Calculated properties

Cs2VF4 (I4/mmm) was studied in DFT (r2SCAN) (remark: not the ground state), where its volume equals 19 Å³ per atom.
Within DFT (PBEsol), CoNiGe<sub>2</sub> (cobalt nickel germanide) (Pmn2<sub>1</sub>) is found to have a volume of 13 Å³ per atom.
the Ti-Au-Zn compound TiAuZn<sub>2</sub> (P4/mmm) was studied in DFT (PBEsol), where its volume equals 15 Å³ per atom.
Within PET-MAD-S 1.6 (machine-learned potential), the Mg-Zr-Sc compound Mg<sub>3</sub>Zr<sub>3</sub>Sc (Cmcm) is found to have a volume of 23 Å³ per atom.
Within r2SCAN+D3(BJ), VTe5 (Cmcm) is found to have a volume of 31 Å³ per atom.
Within HISS, ordered Hf<sub>0.5</sub>Ti<sub>0.5</sub>Au (C2/m) is found to have a volume of 18 Å³ per atom.
LaCoAs<sub>2</sub> (lanthanum cobalt arsenide) (P4/nmm) was studied in DFT (r2SCAN) (remark: doubtful), where its volume equals 20 Å³ per atom.
Within DFT (PBEsol), CoNi<sub>3</sub>Ag<sub>2</sub>Sb<sub>8</sub> (cobalt nickel silver antimonide) (Cm) is found to have a volume of 21 Å³ per atom.
the La-Ga compound La<sub>5</sub>Ga<sub>2</sub> (C2/c) was studied in PET-OMAD-S (machine-learned potential), where its volume equals 28 Å³ per atom.
Within r2SCAN+D3(BJ), AgSO<sub>3</sub> (C2/m) is found to have a volume of 15 Å³ per atom.
Fe3PtNi2 (P4/mmm) was studied in SevenNet-0 (machine-learned potential), where its volume equals 12 Å³ per atom.
NbVO5 (P21/m) was studied in MACE-MPA-0 (machine-learned potential), where its volume equals 14 Å³ per atom.
Sn<sub>3</sub>TiS<sub>3</sub>Se<sub>5</sub> (Pm) was studied in PET-OMat-S+D3(BJ) (machine-learned potential), where its volume equals 24 Å³ per atom.
MgYCuP<sub>2</sub> (magnesium yttrium copper phosphide) (P3m1) was studied in r2SCAN+D3(BJ), where its volume equals 19 Å³ per atom.
Within DFT (LDA), Ca5Bi2O2 (P4/mmm) is found to have a volume of 23 Å³ per atom.
Within DFT (LDA), ScRh<sub>2</sub>Si<sub>2</sub> (scandium rhodium silicide) (I4/mmm) is found to have a volume of 15 Å³ per atom.
Within DFT (PBEsol), MoB (molybdenum boride) (Pnma) is found to have a volume of 10 Å³ per atom. When MoB (I41/amd) is measured, the volume is 10.23 Å³/atom (diffraction).
Within DFT (PBEsol), the Au-Ag-In-Sn compound AuAg<sub>2</sub>InSn (Fmm2) is found to have a volume of 20 Å³ per atom.
scheelite VLuO<sub>4</sub> was studied in DFT (PBEsol), where its volume equals 11 Å³ per atom. When VLuO4 (I41/amd) is measured, the volume is 12.80 Å³/atom (298 K, diffraction).
CrTi<sub>2</sub>MoN<sub>4</sub> (chromium titanium molybdenum nitride) (P3m1) was studied in DFT (PBEsol), where its volume equals 9 Å³ per atom.
Zr3Ir2PdAl3 (P-62m) was studied in DFT (r2SCAN), where its volume equals 17 Å³ per atom.
Zr<sub>4</sub>MoGe<sub>3</sub> (zirconium molybdenum germanide) (I4/mcm) was studied in DFT (r2SCAN), where its volume equals 18 Å³ per atom.
Within DFT (PBEsol), the Pt-Ag compound PtAg<sub>5</sub> (Pm) is found to have a volume of 16 Å³ per atom.
Sc3GeS2 (Immm) was studied in PET-OMat-S (machine-learned potential), where its volume equals 19 Å³ per atom.